Calculated properties

| Formula | Space group | Case | lab value | Functional | Remark | Result |
|---|---|---|---|---|---|---|
| Ge1 Sc4 Se7 | P-3m1, No. 164 | - | - | HSE06 hybrid DFT | - | calculated VBM–CBM gap 1.6 eV |
| As1 At3 P2 Sr6 | C2/m, No. 12 | C2/m configuration, 33% heteroatomic pairs | - | optPBE-vdW | doubtful: it includes the strain energy of another functional's geometry | ΔHf -1.5 eV atom⁻¹ |
| Mg3 Se1 Sn1 Te3 | R3m, No. 160 | - | - | r2SCAN meta-GGA | - | lattice parameter along the a axis 4.214 Å; length of lattice vector c 41.45 Å; calculated density 5.107 g cm⁻³; mean nearest-neighbour distance 2.932 Å |
| zircon-type LuVO4 | I41/amd, No. 141 | +1% uniaxial deformation along [110], cell otherwise fixed | unstrained LuVO4 (I41/amd): band gap 3.87 eV (luminescence excitation spectra) | GGA-PBEsol | - | calculated VBM–CBM gap 2.9 eV |
| tetragonal Nb5Ge3 | - | under 5 GPa | - | HSE06 hybrid DFT | - | volume 16 Å³/atom |
| Ge2 Ni1 Pd1 | P21/m, No. 11 | -3.6% [001] uniaxial strain | - | r2SCAN meta-GGA | - | volume 15 Å³/atom |
| Al2 Ga3 In2 P7 | R3m, No. 160 | -0.75% [1-100] uniaxial strain | - | r2SCAN meta-GGA | - | calculated VBM–CBM gap 1.4 eV |
| O6 Pb1 Si1 Te1 | P-6c2, No. 188 | - | - | MACE-MPA-0 (machine-learned potential) | - | volume 14 Å³/atom |
| Au4 Ni1 | I4/mmm, No. 139 | - | - | HSE06 hybrid DFT | - | calculated VBM–CBM gap 0.0 eV |
| C1 O3 Pb1 | Pmmn, No. 59 | constrained to the BaCO3 lattice | - | LAK | doubtful | effective mass of electrons 1.10 m_e |
| Ba1 Co1 O6 Pb1 U1 | P4/nmm, No. 129 | - | - | SevenNet-0 (machine-learned potential) | - | K0 77 GPa |
| Ba1 Cd2 Rb2 Se4 | C2/m, No. 12 | - | - | PET-OMat-S (machine-learned potential) | - | ΔHf -1.1 eV atom⁻¹ |
| Ni1 O4 Se1 | Cmcm, No. 63 | - | - | HISS | not the ground state | calculated VBM–CBM gap 5.6 eV |
| Hg5 Mg1 S6 | C222, No. 21 | - | - | HSE06 hybrid DFT | - | calculated VBM–CBM gap 1.0 eV |
| C1 Te2 | Cmce, No. 64 | under 6 GPa | - | rVV10 | without LO-TO splitting | maximum zone-center phonon frequency (no LO-TO splitting) 955 cm⁻¹ |
| Ag5 Pt3 | Cmmm, No. 65 | - | - | GGA-PBEsol | without LO-TO splitting | maximum zone-center phonon frequency (no LO-TO splitting) 193 cm⁻¹ |
| Al3N2As | I-4m2 | +1.5% biaxial strain in the (001) plane | - | DFT-LDA | - | frequency of the lowest Γ-point optical mode (negative values denote imaginary frequencies) 135.2 cm⁻¹ |
| Sn1 Ti2 | P63/mmc, No. 194 | +1.5% [11-20] uniaxial strain | unstrained Sn1 Ti2 (P63/mmc): volume 17.81 Å³/atom (diffraction) | r2SCAN meta-GGA | - | volume 18 Å³/atom |
| Bi2 Ni1 Ti6 | P-62m, No. 189 | - | - | GGA-PBEsol | - | ΔHf -0.3 eV atom⁻¹ |
| W1 Zr8 | I4/mmm, No. 139 | - | - | HISS | - | N(E) within ~0.2 eV of EF 1.291 states/eV per atom |
| Br2 Cr1 I1 | C2, No. 5 | magnetic moments reversed on every other (100) plane | - | r2SCAN meta-GGA | - | calculated VBM–CBM gap 1.6 eV |
| Al1 Au1 Se2 | I-42d, No. 122 | - | - | HSE12 | - | calculated VBM–CBM gap 1.4 eV |
| Pb2 Se3 Si1 Te1 | P21/m, No. 11 | - | - | PET-MAD-S 1.6 (machine-learned potential) | without LO-TO splitting | maximum zone-center phonon frequency (no LO-TO splitting) 426 cm⁻¹ |
| K2 Pd1 Te2 | Cmc21, No. 36 | - | - | DFT-LDA | - | harmonic mean of the directional hole effective masses 1.500 m_e |
| Al4 B1 P5 | I-4m2, No. 119 | - | - | LAK | - | harmonic mean of the directional hole effective masses 0.401 m_e |
| NaBe4As2P | C2/m | - | - | TM | - | ΔHf -0.2 eV atom⁻¹ |
| C10H2I2O2S2 | P21/c, No. 14 | under 4.5 GPa | - | CHGNet 0.3.0+D3(BJ) (machine-learned potential) | - | frequency of the lowest Γ-point optical mode (negative values denote imaginary frequencies) -26.14 cm⁻¹ |
| Cd1 I3 Na1 | R-3, No. 148 | under biaxial strain of +1% in the (0001) plane | - | GGA-PBEsol | doubtful | harmonic mean of the directional hole effective masses 1.036 m_e |
| Cd3 Mg1 S1 Se3 | P3m1, No. 156 | under biaxial strain of -3% in the (0001) plane | - | r²SCAN+rVV10 | - | volume 26 Å³/atom |
| Mg1 Pb1 S1 Se1 | P-6m2, No. 187 | under biaxial strain of -0.8% in the (0001) plane | - | DFT-LDA | - | volume 22 Å³/atom |
| Co1 Ir1 Ti8 | P21/m, No. 11 | +0.75% shear deformation between [001] and [100] | - | GGA-PBEsol | - | N(E) within ~0.4 eV of EF 1.264 states/eV per atom; strain-induced change in total energy 0.170 meV per atom; shear stress σs 0.484 GPa |
| Bi1 Mg1 Ta1 | P4/nmm, No. 129 | - | - | PET-OMat-S (machine-learned potential) | without LO-TO splitting | maximum zone-center phonon frequency (no LO-TO splitting) 236 cm⁻¹ |